{"formula": "cubic MgBa", "sg": "Fd3̄m", "xc": "PET-OMat-S (machine-learned potential)", "V/N [Å³ per atom]": 37.2}
{"formula": "tetragonal Pd₂PtSi₂", "sg": "P4/mbm", "xc": "DFT (PBEsol)", "V/N [Å³ per atom]": 14.1}
{"formula": "trigonal Zr₃S₃Se₂Te", "sg": "P3m1", "case": "-2.4% biaxial strain in the (0001) plane", "xc": "r2SCAN+D3(BJ)", "V/N [Å³ per atom]": 24.0}
{"formula": "trigonal Cr₆O", "sg": "P3̄1m", "xc": "PET-MAD-S 1.6 (machine-learned potential)", "V/N [Å³ per atom]": 10.8}
{"formula": "MgZnSe2", "sg": "P-4m2", "xc": "r2SCAN meta-GGA", "V/N [Å³ per atom]": 24.4}
{"formula": "tetragonal Al₂InN₃", "sg": "I4̄m2", "case": "+1% biaxial strain in the (001) plane", "xc": "DFT (PBEsol)", "V/N [Å³ per atom]": 12.0}
{"formula": "monoclinic Bi₃Sn₂Hg₂As", "sg": "C2", "xc": "PET-OMAD-S (machine-learned potential)", "V/N [Å³ per atom]": 33.1}
{"formula": "orthorhombic Ti₄CdZnO₁₀", "sg": "Amm2", "xc": "GFN1-xTB (tight binding)", "V/N [Å³ per atom]": 13.0}
{"formula": "rhombohedral ZnO", "sg": "R3m", "lab value": "ZnO (P63mc): volume = 11.90 Å³/atom (298 K, diffraction)", "xc": "N12", "V/N [Å³ per atom]": 11.8}
{"formula": "tetragonal TaHfSi", "sg": "P4/nmm", "xc": "TM", "V/N [Å³ per atom]": 17.5}
{"formula": "orthorhombic Nb₂S₅", "sg": "Fdd2", "xc": "DFT (PBEsol)", "remark": "doubtful", "V/N [Å³ per atom]": 27.9}
{"formula": "tetragonal MoWBa₂O₈", "sg": "I4̄", "xc": "r2SCAN meta-GGA", "V/N [Å³ per atom]": 16.8}
{"formula": "tetragonal V₄Zr₃HfGe₄", "sg": "I4mm", "xc": "DFT (PBEsol)", "V/N [Å³ per atom]": 16.3}
{"formula": "Sr2NiCu", "sg": "R3m", "xc": "MACE-MPA-0 (machine-learned potential)", "V/N [Å³ per atom]": 30.6}
{"formula": "Pb3Sn2SeTe4", "sg": "I4mm", "xc": "optB86b-vdW", "V/N [Å³ per atom]": 32.5}
{"formula": "trigonal LuBaO₆Br", "sg": "P312", "case": "at 9 GPa", "xc": "PBEsol+D3", "V/N [Å³ per atom]": 14.1}
{"formula": "tetragonal AlRh₂Nb", "sg": "P4/mmm", "xc": "r2SCAN meta-GGA", "V/N [Å³ per atom]": 14.4}
{"formula": "tetragonal NiCoMo₂Ti₈", "sg": "I4/mmm", "xc": "EAM (force field)", "V/N [Å³ per atom]": 16.1}
{"formula": "tetragonal Ag₄NaBr₅", "sg": "I4/mmm", "xc": "r2SCAN meta-GGA", "V/N [Å³ per atom]": 24.5}
{"formula": "tetragonal AlGaIn₂N₄", "sg": "P4̄2m", "case": "-3% biaxial strain in the (001) plane", "xc": "PET-OMat-S (machine-learned potential)", "V/N [Å³ per atom]": 13.1}
{"formula": "rhombohedral AuBa₂O₂Cl", "sg": "R3̄m", "xc": "HSE06 hybrid DFT", "V/N [Å³ per atom]": 26.1}
{"formula": "In6PSb5", "sg": "C222", "case": "at 2 GPa", "xc": "r2SCAN meta-GGA", "V/N [Å³ per atom]": 32.2}
{"formula": "hexagonal InAu₆Mg", "sg": "P6̄m2", "xc": "r2SCAN+rVV10", "V/N [Å³ per atom]": 17.6}
{"formula": "triclinic MgLi₂GeSeS₃", "sg": "P1", "xc": "HSE06 hybrid DFT", "V/N [Å³ per atom]": 21.7}
{"formula": "BaCaZn2Sn2", "sg": "P-3m1", "xc": "r2SCAN meta-GGA", "remark": "doubtful: it relaxed to a cell whose proportions differ from the given one's by over 8%", "V/N [Å³ per atom]": 27.9}
{"formula": "trigonal CdKSbBr₆", "sg": "P312", "xc": "PBEsol+D3(BJ)", "V/N [Å³ per atom]": 32.4}
{"formula": "Li2NaInCl6", "sg": "R3", "case": "-2.4% biaxial strain in the (10-10) plane", "xc": "DFT-LDA", "V/N [Å³ per atom]": 20.0}
{"formula": "tetragonal VLaO₄", "sg": "I4₁/amd", "lab value": "VLaO4 (P21/c): volume = 13.90 Å³/atom (293 K, diffraction)", "xc": "HSE06 hybrid DFT", "V/N [Å³ per atom]": 15.1}
{"formula": "Sn2Cd3SSe4", "sg": "R3m", "xc": "DFT (PBEsol)", "V/N [Å³ per atom]": 23.3}
{"formula": "tetragonal Lu₈Si₅C", "sg": "I4̄", "xc": "PET-OMat-S (machine-learned potential)", "V/N [Å³ per atom]": 21.5}
{"formula": "hexagonal Sr₃As₂P", "sg": "P6̄2m", "xc": "PET-OMAD-S (machine-learned potential)", "V/N [Å³ per atom]": 29.0}
{"formula": "trigonal InVNbC", "sg": "P3̄m1", "xc": "r2SCAN meta-GGA", "V/N [Å³ per atom]": 14.6}